Simulation summary

r2SCAN predicts that hexagonal C$_{2}$GaGeNb$_{4}$ in P$\bar{6}$m2 (remark: metallic, and in good metals electrons carry most of the heat) has a κ$_{el}$ at 300 K from the Wiedemann–Franz relation of 28 W/(m·K), a ratio of bulk modulus to shear modulus of 1.97, a longitudinal wave speed c$_{L}$ of 6.49 km s⁻¹, a transverse speed of sound of 3.57 km s⁻¹, an average speed of sound of 3.98 km s⁻¹, a Debye temp. of 487 K and a minimum lattice thermal conductivity of 1.3 W/(m·K).
r2SCAN predicts that orthorhombic S$_{3}$Sc$_{4}$ in Cmmm (remark: metallic, and in good metals electrons carry most of the heat) has a κ$_{el}$ at 300 K from the Wiedemann–Franz relation of 15 W/(m·K), a ratio of bulk modulus to shear modulus of 1.71, a longitudinal wave speed c$_{L}$ of 6.95 km s⁻¹, a transverse speed of sound of 3.98 km s⁻¹, an average speed of sound of 4.42 km s⁻¹, a Debye temp. of 492 K and a minimum lattice thermal conductivity of 1.2 W/(m·K).
r2SCAN gives tetragonal Al$_{2}$MnTi in P4/mmm (remark: metallic, and in good metals electrons carry most of the heat) a carrier thermal conductivity LσT at 300 K calculated with PBEsol of 37 W/(m·K), a ratio of bulk modulus to shear modulus of 1.40, a longitudinal wave speed c$_{L}$ of 6.69 km s⁻¹, a transverse speed of sound of 4.04 km s⁻¹, an average speed of sound of 4.47 km s⁻¹, a Debye temp. of 540 K and a minimum lattice thermal conductivity of 1.4 W/(m·K).
r2SCAN predicts that La3MgIn2 in P-3m1 (remark: metallic, and in good metals electrons carry most of the heat) has a κ$_{el}$ at 300 K from the Wiedemann–Franz relation of 5.3 W/(m·K), a ratio of bulk modulus to shear modulus of 2.05, a longitudinal wave speed c$_{L}$ of 3.54 km s⁻¹, a transverse speed of sound of 1.93 km s⁻¹, an average speed of sound of 2.15 km s⁻¹, a Debye temp. of 203 K and a minimum lattice thermal conductivity of 0.42 W/(m·K).
r2SCAN gives orthorhombic AsCHf$_{3}$ in Cmcm (remark: metallic, and in good metals electrons carry most of the heat) a κ$_{el}$ at 300 K from the Wiedemann–Franz relation of 23 W/(m·K), a ratio of bulk modulus to shear modulus of 1.64, a longitudinal wave speed c$_{L}$ of 4.98 km s⁻¹, a transverse speed of sound of 2.89 km s⁻¹, an average speed of sound of 3.20 km s⁻¹, a Debye temp. of 375 K and a minimum lattice thermal conductivity of 0.92 W/(m·K).
r2SCAN predicts that LaOsSi3 in I4mm (remark: metallic, and in good metals electrons carry most of the heat) has a κ$_{el}$ at 300 K from the Wiedemann–Franz relation of 23 W/(m·K), a ratio of bulk modulus to shear modulus of 1.77, a longitudinal wave speed c$_{L}$ of 5.36 km s⁻¹, a transverse speed of sound of 3.05 km s⁻¹, an average speed of sound of 3.39 km s⁻¹, a Debye temp. of 382 K and a minimum lattice thermal conductivity of 0.92 W/(m·K).
r2SCAN gives tetragonal CuNbPtRh in I$\bar{4}$m2 (remark: metallic, and in good metals electrons carry most of the heat) a κ$_{el}$ at 300 K from the Wiedemann–Franz relation of 74 W/(m·K), a ratio of bulk modulus to shear modulus of 2.57, a longitudinal wave speed c$_{L}$ of 5.33 km s⁻¹, a transverse speed of sound of 2.70 km s⁻¹, an average speed of sound of 3.02 km s⁻¹, a Debye temp. of 369 K and a minimum lattice thermal conductivity of 1.0 W/(m·K).
r2SCAN gives Ca2GaSn in Amm2 (remark: metallic, and in good metals electrons carry most of the heat) a κ$_{el}$ at 300 K from the Wiedemann–Franz relation of 19 W/(m·K), a ratio of bulk modulus to shear modulus of 1.34, a longitudinal wave speed c$_{L}$ of 4.63 km s⁻¹, a transverse speed of sound of 2.83 km s⁻¹, an average speed of sound of 3.13 km s⁻¹, a Debye temp. of 305 K and a minimum lattice thermal conductivity of 0.62 W/(m·K).
r2SCAN+rVV10 gives orthorhombic La$_{3}$SnTe$_{2}$ in Immm (remark: metallic, and in good metals electrons carry most of the heat) a charge-carrier thermal conductivity LσT at 300 K calculated with r²SCAN of 26 W/(m·K), a ratio of bulk modulus to shear modulus of 1.82, a longitudinal wave speed c$_{L}$ of 3.90 km s⁻¹, a transverse speed of sound of 2.20 km s⁻¹, an average speed of sound of 2.44 km s⁻¹, a Debye temp. of 224 K and a minimum lattice thermal conductivity of 0.44 W/(m·K).
When Ni2P2Sr (Immm) is measured, the Debye temperature is 348 K (calorimetric, specific heat). r2SCAN gives tetragonal Ni$_{2}$P$_{2}$Sr in I4/mmm (remark: metallic, and in good metals electrons carry most of the heat) a κ$_{el}$ at 300 K from the Wiedemann–Franz relation of 24 W/(m·K), a ratio of bulk modulus to shear modulus of 1.88, a longitudinal wave speed c$_{L}$ of 5.13 km s⁻¹, a transverse speed of sound of 2.86 km s⁻¹, an average speed of sound of 3.18 km s⁻¹, a Debye temp. of 370 K and a minimum lattice thermal conductivity of 0.92 W/(m·K).
r2SCAN gives LaMgCuGa2 in I-4m2 (remark: metallic, and in good metals electrons carry most of the heat) a κ$_{el}$ at 300 K from the Wiedemann–Franz relation of 36 W/(m·K), a ratio of bulk modulus to shear modulus of 1.64, a longitudinal wave speed c$_{L}$ of 4.68 km s⁻¹, a transverse speed of sound of 2.71 km s⁻¹, an average speed of sound of 3.01 km s⁻¹, a Debye temp. of 328 K and a minimum lattice thermal conductivity of 0.75 W/(m·K).
r2SCAN predicts that orthorhombic IrPtVW in Pmmm (remark: metallic, and in good metals electrons carry most of the heat) has a κ$_{el}$ at 300 K from the Wiedemann–Franz relation of 64 W/(m·K), a ratio of bulk modulus to shear modulus of 1.77, a longitudinal wave speed c$_{L}$ of 5.54 km s⁻¹, a transverse speed of sound of 3.14 km s⁻¹, an average speed of sound of 3.50 km s⁻¹, a Debye temp. of 428 K and a minimum lattice thermal conductivity of 1.1 W/(m·K).
r2SCAN predicts that hexagonal C$_{2}$GeHf$_{4}$S in P$\bar{6}$m2 (remark: metallic, and in good metals electrons carry most of the heat) has a κ$_{el}$ at 300 K from the Wiedemann–Franz relation of 18 W/(m·K), a ratio of bulk modulus to shear modulus of 1.45, a longitudinal wave speed c$_{L}$ of 5.37 km s⁻¹, a transverse speed of sound of 3.22 km s⁻¹, an average speed of sound of 3.56 km s⁻¹, a Debye temp. of 426 K and a minimum lattice thermal conductivity of 1.1 W/(m·K).
r2SCAN gives tetragonal SiV$_{7}$ in I4/mmm (remark: metallic, and in good metals electrons carry most of the heat) a κ$_{el}$ at 300 K from the Wiedemann–Franz relation of 8.7 W/(m·K), a ratio of bulk modulus to shear modulus of 3.57, a longitudinal wave speed c$_{L}$ of 6.68 km s⁻¹, a transverse speed of sound of 3.01 km s⁻¹, an average speed of sound of 3.40 km s⁻¹, a Debye temp. of 429 K and a minimum lattice thermal conductivity of 1.3 W/(m·K).
r2SCAN gives monoclinic Ag$_{3}$InSr$_{2}$ in Cm (remark: metallic, and in good metals electrons carry most of the heat) a κ$_{el}$ at 300 K from the Wiedemann–Franz relation of 16 W/(m·K), a ratio of bulk modulus to shear modulus of 3.22, a longitudinal wave speed c$_{L}$ of 3.11 km s⁻¹, a transverse speed of sound of 1.46 km s⁻¹, an average speed of sound of 1.64 km s⁻¹, a Debye temp. of 164 K and a minimum lattice thermal conductivity of 0.38 W/(m·K).
r2SCAN predicts that Heusler Ru2TiAl in Fm-3m (remark: metallic, and in good metals electrons carry most of the heat) has a κ$_{el}$ at 300 K from the Wiedemann–Franz relation of 31 W/(m·K), a ratio of bulk modulus to shear modulus of 2.31, a longitudinal wave speed c$_{L}$ of 6.56 km s⁻¹, a transverse speed of sound of 3.44 km s⁻¹, an average speed of sound of 3.84 km s⁻¹, a Debye temp. of 477 K and a minimum lattice thermal conductivity of 1.3 W/(m·K).
r2SCAN predicts that rhombohedral AsSc$_{2}$Se in R$\bar{3}$m (remark: metallic, and in good metals electrons carry most of the heat) has a κ$_{el}$ at 300 K from the Wiedemann–Franz relation of 38 W/(m·K), a ratio of bulk modulus to shear modulus of 1.50, a longitudinal wave speed c$_{L}$ of 5.80 km s⁻¹, a transverse speed of sound of 3.45 km s⁻¹, an average speed of sound of 3.82 km s⁻¹, a Debye temp. of 415 K and a minimum lattice thermal conductivity of 0.94 W/(m·K).
r2SCAN gives Y2InC in R-3m (remark: metallic, and in good metals electrons carry most of the heat) a κ$_{el}$ at 300 K from the Wiedemann–Franz relation of 13 W/(m·K), a ratio of bulk modulus to shear modulus of 2.72, a longitudinal wave speed c$_{L}$ of 4.39 km s⁻¹, a transverse speed of sound of 2.18 km s⁻¹, an average speed of sound of 2.45 km s⁻¹, a Debye temp. of 257 K and a minimum lattice thermal conductivity of 0.60 W/(m·K).
r2SCAN predicts that tetragonal Mo$_{2}$NbW$_{5}$ in I4/mmm (remark: metallic, and in good metals electrons carry most of the heat) has a κ$_{el}$ at 300 K from the Wiedemann–Franz relation of 160 W/(m·K), a ratio of bulk modulus to shear modulus of 2.13, a longitudinal wave speed c$_{L}$ of 5.51 km s⁻¹, a transverse speed of sound of 2.96 km s⁻¹, an average speed of sound of 3.31 km s⁻¹, a Debye temp. of 390 K and a minimum lattice thermal conductivity of 1.0 W/(m·K).
r2SCAN gives orthorhombic IrPtW$_{2}$ in Pmm2 (remark: metallic, and in good metals electrons carry most of the heat) a κ$_{el}$ at 300 K from the Wiedemann–Franz relation of 55 W/(m·K), a ratio of bulk modulus to shear modulus of 1.78, a longitudinal wave speed c$_{L}$ of 5.36 km s⁻¹, a transverse speed of sound of 3.04 km s⁻¹, an average speed of sound of 3.38 km s⁻¹, a Debye temp. of 407 K and a minimum lattice thermal conductivity of 1.0 W/(m·K).
r2SCAN predicts that hexagonal GeTa$_{2}$V$_{3}$ in P6$_{3}$/mmc (remark: metallic, and in good metals electrons carry most of the heat) has a κ$_{el}$ at 300 K from the Wiedemann–Franz relation of 6.7 W/(m·K), a ratio of bulk modulus to shear modulus of 2.83, a longitudinal wave speed c$_{L}$ of 5.18 km s⁻¹, a transverse speed of sound of 2.54 km s⁻¹, an average speed of sound of 2.85 km s⁻¹, a Debye temp. of 345 K and a minimum lattice thermal conductivity of 0.94 W/(m·K).
r2SCAN gives orthorhombic La$_{3}$Ru in Pnma (remark: metallic, and in good metals electrons carry most of the heat) a κ$_{el}$ at 300 K from the Wiedemann–Franz relation of 1.9 W/(m·K), a ratio of bulk modulus to shear modulus of 2.88, a longitudinal wave speed c$_{L}$ of 2.82 km s⁻¹, a transverse speed of sound of 1.38 km s⁻¹, an average speed of sound of 1.55 km s⁻¹, a Debye temp. of 146 K and a minimum lattice thermal conductivity of 0.31 W/(m·K).
r2SCAN predicts that TiP-type hafnium monophosphide (remark: metallic, and in good metals electrons carry most of the heat) has a κ$_{el}$ at 300 K from the Wiedemann–Franz relation of 26 W/(m·K), a ratio of bulk modulus to shear modulus of 1.69, a longitudinal wave speed c$_{L}$ of 5.31 km s⁻¹, a transverse speed of sound of 3.06 km s⁻¹, an average speed of sound of 3.39 km s⁻¹, a Debye temp. of 386 K and a minimum lattice thermal conductivity of 0.93 W/(m·K).
r2SCAN predicts that orthorhombic CoNi$_{2}$ in Immm (remark: metallic, and in good metals electrons carry most of the heat) has a carrier thermal conductivity LσT at 300 K calculated with PBEsol of 410 W/(m·K), a ratio of bulk modulus to shear modulus of 2.19, a longitudinal wave speed c$_{L}$ of 6.24 km s⁻¹, a transverse speed of sound of 3.32 km s⁻¹, an average speed of sound of 3.71 km s⁻¹, a Debye temp. of 504 K and a minimum lattice thermal conductivity of 1.5 W/(m·K).